First-principles data

According to PBE+D3(BJ), Mg3ZnO4 (space group Cmmm) (-0.8% uniaxial strain along [010]) has a mean electron mass of 0.30 electron masses.
At the DFT-PBE level, scandium orthoaluminate (space group R3c) (uniaxial strain ∥ [112̄0]: +3.6%) (remark: doubtful) shows a mean electron mass of 2.82 electron masses.
At the DFT-PBE level, GaCrP (space group P6̄2m) (uniaxial strain ∥ [11̄00]: +0.8%) shows a net moment of 0.2 μB per atom.
According to r2SCAN+D3(BJ), diamond (carbon) (uniaxial strain ∥ [110]: -0.5%) has a lowest optical phonon at the zone centre (negative if imaginary) of 1331 cm⁻¹, a mean electronic relative permittivity of 5.762 and a long-wavelength refractive index (mean over directions) of 2.400. In experiments on unstrained C (diamond cubic, Fd-3m), the refractive index is 2.382 (single crystal, at 1650 nm, spectroscopic ellipsometry). In experiments on unstrained C (diamond, Fd-3m), the electronic permittivity is 5.5.